Computed values

PET-MAD-S 1.6 (machine-learned potential) run on hexagonal ordered W0.5Mo0.5N (P63/mmc), biaxially strained by -1.5% in the (0001) plane finished: energy relative to the unstrained cell = 9.039 meV/atom, mean in-plane stress, positive in tension = -9.872 GPa
SevenNet-l3i5 (machine-learned potential) run on tetragonal ordered Mg0.5Cd0.25Zn0.25O (P4mm) finished: volume = 11 Å³/atom
LDA run on Se (P3121) finished: volume = 23 Å³/atom; vs measured: volume = 27.26 Å³/atom (diffraction)
PET-OMat-S (machine-learned potential) run on trigonal Cu5Co9 (P3m1), biaxially strained by -1.6% in the (0001) plane finished: volume = 11 Å³/atom
PBE run on monoclinic Cd8Ni3Ir3 (C2/m) finished: shortest distance from Ni to its first shell of neighbours = 2.553 Å, longest distance from Ni to its first shell of neighbours = 3.237 Å
LDA run on tetragonal ordered CdS0.5Se0.5 (P-4m2), P-4m2 ordering, 33% unlike pairs finished: energy relative to the I212121 order = 0.926 meV/atom
SevenNet-0 (machine-learned potential) run on rhombohedral InB3P2Sb2 (R3m) finished: elastic constant C44 = 19.44 GPa, Poisson's ratio (Hill average) = 0.355, Vickers hardness (empirical estimate) = 4.197 GPa, longitudinal speed of sound in a polycrystal = 4.892 km/s, transverse speed of sound in a polycrystal = 2.317 km/s, elastic Debye temperature = 295.4 K
PBE run on monoclinic ordered Mg0.5Zn0.5SnO3 (Cm) finished: volume = 14 Å³/atom
r²SCAN run on CdHgZnSe3 (Cm) finished: formation energy = -0.6 eV/atom
MACE-MPA-0 (machine-learned potential) run on rutile TiO2 (P42/mnm) finished: lowest optical phonon at the zone centre (negative if imaginary) = -111.4 cm⁻¹
rev-vdW-DF2 run on trigonal CoI2 (P-3m1), at 2 gigapascals finished: net magnetic moment = 0.3 μB/atom
r²SCAN run on rhombohedral Ga2Ca (R-3m) (remark: doubtful: it includes the strain energy of another functional's geometry) finished: formation energy = -0.4 eV/atom; vs measured: Ga2Ca (P63/mmc): formation enthalpy = -116 kJ/mol (give or take 0.05, at 298 K, by liquid-gallium solution calorimetry)
r²SCAN run on TiSi2C3 (I-4m2) (remark: doubtful) finished: static dielectric constant = 15
LDA run on trigonal PbSiP2 (P3m1), at 2 gigapascals finished: lowest optical phonon at the zone centre (negative if imaginary) = 47.49 cm⁻¹
rSCAN run on olivine FeLiPO4 finished: largest spin moment on one atom = 3.659 μB; vs measured: ordered moment = 4.09 μB (olivine, orthorhombic, for Fe, quoted from earlier work)
rigid-ion Morse (force field) run on rutile GeO2 (P42/mnm), +2.4% biaxial strain in the (001) plane finished: volume = 10 Å³/atom; vs measured: unstrained GeO2 (P42/mnm): volume = 9.21 Å³/atom (diffraction)